Computed values

LAK predicts that ordered In0.8Al0.2P (I-4m2, No. 119) has a mean electron mass of 0.15 m_e.
PBEsol+U gives TaTiBa2O6 (P4/mmm, No. 123) (with the lattice vectors of Ba2ZrTaO6) a theoretical band gap of 0.0 eV.
PBEsol gives Al6CuAg (P4/mmm, No. 123) a volume of 16 Å³/atom.
r2SCAN+rVV10 gives MnGe2I6 (C2/m, No. 12) (with the lattice vectors of MgGe2I6) a largest spin moment on one atom of 4.633 μB.
HISS predicts that VTiCN (R3m) (remark: without LO-TO splitting) has a top optical phonon of 761 cm-1.
LDA predicts that Cu2AgIr (P4/mmm, No. 123) has a volume of 13 Å³/atom.
PET-MAD-S 1.6 (machine-learned potential) gives IrMo7 (Pm-3, No. 200) (remark: without LO-TO splitting) a top optical phonon of 256 cm-1.
PBEsol+SOC predicts that BiSc2Se (R-3m, No. 166) has a density of states within about 0.2 eV of the Fermi level of 0.544 states/eV per atom and a mean Fermi velocity of 4.240 10⁵ m/s.
revPBE0 predicts that ordered Mg0.5Zn0.5O (Cmmm, No. 65) (-0.5% (001) biaxial strain) has a theoretical smallest direct gap of 4.543 eV. Measurements on Mg0.5Zn0.5O (alloy, P63mc) find a band gap of 4.5 eV (film).
HSE06 predicts that Al2In2P3As (P-4m2, No. 115) (remark: without LO-TO splitting) has a top optical phonon of 425 cm-1.
r2SCAN gives ordered Sn0.5Ge1.5C (P3m1, No. 156) (under an applied pressure of 2.5 GPa) a lowest optical phonon at the zone centre (negative if imaginary) of 67.93 cm⁻¹.
HSE06 predicts that PbAgBr3 (Pm, No. 6) (-1.2% (001) biaxial strain) has a theoretical smallest direct gap of 3.457 eV.
PBEsol+D3(BJ) predicts that MgZn2P2 (P-3m1) has a theoretical band gap of 0.5 eV.
TPSS gives rock-salt CaO (Fm-3m) (-3% biaxial strain in the (111) plane) a theoretical band gap of 3.7 eV. Experiment gives unstrained CaO (Fm-3m) a band gap of 6.9 eV (direct, from optical data).
HSE06 gives VMnAl2 (F-43m) a lowest optical phonon at the zone centre (negative if imaginary) of 176.7 cm⁻¹.
SevenNet-0 (machine-learned potential) predicts that La4N3 (I4/mmm, No. 139) has a bulk modulus of 89 GPa.
RS-DDH gives ZnSc2O4 (R3m, No. 160) (under an applied pressure of 12 GPa) a theoretical smallest direct gap of 5.648 eV.
EAM (force field) gives Al2Ag3Au3 (P-62m, No. 189) a lowest optical phonon at the zone centre (negative if imaginary) of 29.96 cm⁻¹.
r2SCAN gives Ti4PbO9 (C2, No. 5) an energy of formation of -3.0 eV/atom.
optB88-vdW predicts that Co2CdP2 (I4/mmm, No. 139) (-0.75% (100) biaxial strain) has a volume of 14 Å³/atom.
PBEsol predicts that PtSrGe2Si (I4mm, No. 107) has a bulk modulus of 96 GPa.
rSCAN gives AlPt2 (Fm-3m, No. 225) a volume of 16 Å³/atom.
LDA gives ordered Hf0.5Zr0.5N (R-3m, No. 166) an energy of formation of -2.2 eV/atom.
PBEsol+DMFT gives L10 IrV (P4/mmm, No. 123) (shear strain of +5.4% between the [110] and [001] directions) a theoretical band gap of 0.0 eV.